Simulation summary

formula  space group  system  theory  remark  result  experiment
KF  Fm-3m, no. 225  -  GGA-PBEsol  -  TO phonon wavenumber at the Brillouin zone centre 179 cm-1  zone-centre TO phonon 190 cm⁻¹ (cubic)
MgTa2O6  P42/mnm  -  r²SCAN  -  formation energy -3.13 eV per atom  -
ilmenite-type MgTiO3  -  -  AM05  -  bulk elastic modulus 168 GPa  bulk modulus 161 GPa (single crystal, high-pressure single-crystal X-ray diffraction)
CaAlSiN3  Cc, no. 9  -  HSE06  -  V/N 11.7 Å3/atom  -
Pt5Se4  P2_1/c, no. 14  -  LAK  -  V/N 19.8 Å3/atom  volume 18.35 Å³/atom (diffraction)
bixbyite In2O3  Ia-3  -  PBE0  -  shear modulus of a randomly oriented polycrystal 66.9 GPa; Young's modulus of a randomly oriented polycrystal 178 GPa; isotropic Poisson ratio ν 0.328; elastic constant C11 262 GPa; elastic constant C12 128 GPa; elastic constant C13 128 GPa  In2O3 (phase not stated): Young's modulus 160.03 GPa (film, 298 K, crystallised by plasma bombardment at -800 V bias, on glass, 30 nm indentation depth, nanoindentation)
spinel CdCr2O4  Fd-3m, no. 227  r2SCAN+U relaxed structure  r2SCAN+U with independent particles and G0W0's gap  -  electronic dielectric constant 4.64  electronic permittivity 4.6 (cubic spinel, single crystal, infrared reflectivity fit)
rhombohedral Cs4PbBr6  -  -  GGA-PBE  -  V/N 45.6 Å3/atom  volume 42.74 Å³/atom (293 K, diffraction)
cubic perovskite TlMnCl3  Pm-3m, no. 221  -  LAK  -  formation energy -1.66 eV per atom  -
Ti2GeC MAX phase  P6_3/mmc, no. 194  -  r²SCAN  -  speed of sound for longitudinal waves 7.52 km s⁻¹; transverse sound velocity 4.50 km s⁻¹; θD 626 K  Debye temperature 625 K (211 MAX phase, calorimetric)
rock-salt SnTe  Fm-3m, no. 225  -  HSEsol  -  computed smallest direct band-gap energy Eg,dir 0.07 eV  band gap 0.3 eV (0 K)
rock-salt PbTe  Fm-3m, no. 225  -  HSE06  too near zero to be told from an imaginary frequency; without LO-TO splitting  highest optical phonon frequency at Γ 14 cm-1  highest zone-centre phonon 25.81 cm⁻¹ (rocksalt, single crystal, 100 K, inelastic neutron scattering)